DFT results

In experiments on SiBr3 (C2/m), the volume is 33.76 Å³/atom (173 K, diffraction). Calculations on SiBr3 [#12] with SevenNet-l3i5+D3(BJ) (machine-learned potential) yield an average volume per atom of 33.7 A^3/atom.
With PET-OMat-S (machine-learned potential), we obtain for CuFe7C2 (copper iron carbide) [#123] (ε_biax = -1.5% in the (001) plane) an average volume per atom of 10.5 A^3/atom.